MgP$_{2}$O$_{6}$ [P$\bar{3}$1m], on the lattice of MgAs2O6 by MS-PBEl -> calculated E$_{g}$ (direct) 4.148 eV
Cu2AgAsTe4 [I-42m], -1.6% biaxial strain in the (001) plane by DFT-PBEsol -> density of electronic states g(E) within roughly 0.2 eV on either side of the Fermi level 0.325 states/eV per atom, energy relative to the unstrained structure 2.497 meV/atom, mean biaxial stress (tension positive) -0.929 GPa
Mg3Pd6Ag2Au [C2/m], +0.8% biaxial strain in the (001) plane by DFT-HSE06 -> calculated band gap 0.00 eV
Pt2Si [P-62m] by r2SCAN+rVV10 -> heat of formation -0.65 eV/atom [experimental value: Pt2Si (I4/mmm): formation enthalpy -190 kJ/mol (298.15 K, calorimetry)]
PtPd2 [P-3m1], +2% biaxial strain in the (0001) plane by SevenNet-0 (machine-learned potential) (remark: without LO-TO splitting) -> highest-frequency Γ mode without LO–TO splitting 157 1/cm
Ni$_{4}$CoFeTa$_{2}$ [Cmmm] by DFT-HSE06 (remark: doubtful: the cell isn't fully relaxed) -> density of electronic states g(E) within roughly 0.2 eV on either side of the Fermi level 0.384 states/eV per atom, spin polarisation in the vicinity of the Fermi level -49.33 %, maximum local spin moment 3.188 μ_B
GeSi [Iba2] by DFT-PBEsol -> density of electronic states g(E) within roughly 0.2 eV on either side of the Fermi level 0.182 states/eV per atom
ZnCd$_{4}$Te$_{5}$ [R3m] by DFT-r2SCAN (remark: without LO-TO splitting) -> highest-frequency Γ mode without LO–TO splitting 182 1/cm
PdRu$_{3}$Zr$_{2}$Si$_{3}$ [Amm2] by MACE-MPA-0 (machine-learned potential) -> lowest zone-center optical phonon frequency (negative if imaginary) 85.95 1/cm
BiYRa$_{2}$O$_{6}$ [C2/m] by PET-MAD-S 1.6 (machine-learned potential) -> mean atomic volume 16.6 Å3/atom
YGd$_{3}$O [Pm$\bar{3}$m], at 0.5 GPa by AM05 -> density of electronic states g(E) within roughly 0.2 eV on either side of the Fermi level 1.271 states/eV per atom, spin polarisation in the vicinity of the Fermi level -29.70 %, maximum local spin moment 6.951 μ_B
MnHg$_{2}$MgTe$_{4}$ [P$\bar{4}$m2] by DFT-PBEsol (remark: not the ground state) -> mean atomic volume 33.0 Å3/atom